BaSi₅Yb₄(010) surface in Cmcm, orthorhombic by r²SCAN+rVV10 -> work function 2.45 eV
AuBaBi(100) surface in F4̄3m, cubic by GGA-PBE -> surface energy 0.33 J/m²
germanium(II) selenide (GeSe) in Imm2, orthorhombic by rev-vdW-DF2 -> volume 23.0 Å³ per atom [observed: GeSe (Pnma): volume 22.57 Å³/atom (diffraction)]
Ag₃NbTe₄ in P4̄3m, cubic by r²SCANh -> calculated band gap 1.73 eV
ClGaSe₃Zn₂ in P1, triclinic by DFT-LDA -> density 4.94 g/cm³
Cl₄LiNbO(001) surface in C2, monoclinic by band alignment in G0W0 (on r²SCAN's bands) -> ionisation energy by G0W0 10.12 eV, electron affinity by G0W0 at the most stable face 5.40 eV
Si: silicon with 3 Si removed, in charge state −2, structure 133777 by our DFT code (PBEsol) -> energy from the start -1.34 eV
Bi₂Mg₂Sr in P3̄m1, trigonal, Hᵢ defect by the study of a defect (r²SCAN, against HSE06's band edges) -> defect's formation energy in mid-gap, under the growth that favours it 1.44 eV
TaC electrode on a bilayer dielectric of 2.5-nm-thick HfO₂ and 0.5-nm-thick SiO₂ with 3 nitrogen atom(s) in the oxygen plane and 4 iridium atom(s) in the contact plane by GGA-PBE -> work of separation 3.61 J/m²
Te₃ThY₂(001) surface in Immm, orthorhombic by r²SCAN+rVV10 -> work function 3.13 eV
S₄SrW in I4̄2m, tetragonal by r²SCAN+rVV10 -> formation energy -1.17 eV per atom
F₆LaNaSr in P3, trigonal by r²SCAN -> formation energy -4.09 eV per atom
ReAlSi in P4/nmm by r²SCAN -> net magnetic moment 0.00 μB per atom
caesium azide (CsN₃) in Pnma, orthorhombic, (110)-oriented surface by r²SCAN+rVV10 -> surface energy 0.18 J/m²
full-Heusler Rh₂SnZr(211) surface by r²SCAN -> surface energy 1.51 J/m²
ThSi2-type barium digermanide(112) surface in I4₁/amd, tetragonal by GGA-PBE -> surface energy 0.42 J/m²
Na3AsS4 in Cmc21 by r²SCAN -> net magnetic moment 0.00 μB per atom
AlPt₂Zr in Fm3̄m, cubic by r²SCAN -> formation energy -1.05 eV per atom
cadmium-doped GaSb with a dopant concentration of 10^19 cm⁻³, grown at 400 °C and anion share 0.65 by VASP (PBEsol with hybrid band edges) -> log10 of the holes per cm³ 19.00, log10 of the compensating charge per cm³ 13.33, supersaturation -0.0778 eV
BaBeO₄Si in P6₃, hexagonal by r²SCAN -> formation energy -3.19 eV per atom
Ge–45% Si alloy with gallium doping of 10^17.8 cm⁻³, grown at 600 °C under a hydrogen partial pressure of 10^−1 bar and post-annealed at 300 °C by our DFT code (r²SCAN) (remark: an upper limit) -> log10 of the compensating charge per cm³ 12
InLiMg₂O₄ in Cmmm, orthorhombic by r²SCAN -> formation energy -2.43 eV per atom
CuF₆Sn in P1̄, triclinic by r²SCAN -> density 4.68 g/cm³, energy above competing phases -50 meV/atom, cohesive energy 3.93 eV/atom
layered lithium chromite in R3̄m, rhombohedral by r²SCAN+U -> formation energy -2.41 eV per atom
Rb2U2O7 in P21/c by r²SCAN -> volume 17.9 Å³ per atom [observed: volume 17.53 Å³/atom (diffraction)]
FeB-type HfSi in Pnma by r²SCAN -> mean surface energy of the equilibrium shape 1.81 J/m², share of the equilibrium shape on its main form of face 38 %, flatness of the equilibrium shape 1.04, elongation of the equilibrium shape 1.18, sphericity of the equilibrium shape 0.92, formation energy of a 5 nm particle -0.608 eV per atom
Ge with an initial P concentration of 1.3×10²⁰ cm⁻³ to a depth of 30 nm and a bulk Al concentration of 1×10¹⁷ cm⁻³ after 15 s of diffusion at 800 °C by VASP (LDA) -> active dopant at the surface 7.15 10¹⁹ cm⁻³
Ir4SnB4 in P42/n by r²SCAN -> volume 12.8 Å³ per atom
Rb₂STe₂ in Cc, monoclinic by r²SCAN -> volume 38.0 Å³ per atom
AuSi₃Th₂(101) surface in Imm2, orthorhombic by r²SCAN+rVV10 -> surface energy 1.60 J/m²
Ir₂RhSn₃Zr₃ in P6̄, hexagonal by r²SCAN -> volume 19.3 Å³ per atom
BeBiZr in Cmcm, orthorhombic by r²SCAN -> net magnetic moment 0.00 μB per atom